PBE predicts that W5Ge3Si7 (Fmm2) (+2% uniaxial strain along [100]) has a mean atomic volume of 14.4 Å^3/atom.

PBE gives Ge2Si (I4/mmm, No. 139) a mean atomic volume of 18.8 Å^3/atom.

PET-OMAD-S (machine-learned potential) gives Cd3ZnS4 (P3m1) (+1.2% biaxial strain in the (0001) plane) a mean atomic volume of 23.7 Å^3/atom.

PET-MAD-S 1.6 (machine-learned potential) predicts that BiAlO3 (R3m, No. 160) (external pressure of 5 GPa) has a mean atomic volume of 10.8 Å^3/atom.

PET-OMat-S+D3(BJ) (machine-learned potential) predicts that cuprous aluminum chloride (P2/m, No. 10) (uniaxial strain ε = +2.4% along [100]) has a mean atomic volume of 21.0 Å^3/atom. When unstrained CuAlCl4 (Pna21) is measured, the volume is 25.06 Å³/atom (293 K, diffraction).

PBE predicts that Be3SbBi (Pmm2) has a mean atomic volume of 19.9 Å^3/atom.

PET-MAD-S 1.6 (machine-learned potential) predicts that InAl5Sb6 (Pmm2) has a mean atomic volume of 30.4 Å^3/atom.

PW91 gives HgZnSe2 (R3m, No. 160) a mean atomic volume of 26.9 Å^3/atom.

PET-MAD-S 1.6 (machine-learned potential) gives α-quartz silicon dioxide a mean atomic volume of 12.7 Å^3/atom. Experimentally, it has a volume of 12.55 Å³/atom (diffraction).

PBE gives tetragonal dimolybdenum nitride a mean atomic volume of 12.1 Å^3/atom. Experimentally, it has a volume of 11.76 Å³/atom (diffraction).

r2SCAN+D3(BJ) gives KLaHf2O6 (Fm-3m, No. 225) (external pressure of 3 GPa) a mean atomic volume of 13.6 Å^3/atom.

PBE predicts that PbSnO2 (R3m) (+3% biaxial strain in the (0001) plane) has a mean atomic volume of 19.4 Å^3/atom.

Stillinger-Weber (force field) predicts that Zn2STe (P3m1) (-0.75% uniaxial strain along [1-100]) has a mean atomic volume of 24.1 Å^3/atom.

PET-OMAD-S (machine-learned potential) predicts that BaSrHf2O6 (P4/mmm, No. 123) (biaxial ε∥ = +0.5%, (110) plane) has a mean atomic volume of 14.1 Å^3/atom.

PBEsol gives calcium lanthanum sulphide (I-42d, No. 122) (biaxial ε∥ = +1%, (001) plane) a mean atomic volume of 22.7 Å^3/atom.

PBEsol gives B1 cadmium(II) selenide a mean atomic volume of 22.3 Å^3/atom. As measured, CdSe (P63mc) has a volume of 28.05 Å³/atom (diffraction).

PET-OMat-S (machine-learned potential) predicts that PbSi5C2Ge4 (Cm, No. 8) has a mean atomic volume of 19.0 Å^3/atom.

PBE+U predicts that CsBa2V3O10 (P4/mmm, No. 123) has a mean atomic volume of 14.5 Å^3/atom.

EAM (force field) predicts that TaW2Mo2 (C2/m) (+0.8% biaxial strain in the (001) plane) has a mean atomic volume of 16.3 Å^3/atom.

GFN1-xTB (tight binding) predicts that Sn3Si2 (Cm, No. 8) (biaxial ε∥ = -2%, (001) plane) has a mean atomic volume of 27.5 Å^3/atom.

MACE-MPA-0 (machine-learned potential) gives Fe7CoPdNi5 (P4mm) a mean atomic volume of 11.8 Å^3/atom.

PBEsol gives CoNi3 (R-3m, No. 166) (biaxial ε∥ = -1.5%, (0001) plane) a mean atomic volume of 10.2 Å^3/atom.

r2SCAN predicts that Pb2SSe (P4/mmm, No. 123) (external pressure of 3 GPa) has a mean atomic volume of 26.8 Å^3/atom.

PBEsol predicts that CuAu-type NiPt (ferromagnetic (110) sheets with alternating magnetization) has a mean atomic volume of 12.7 Å^3/atom.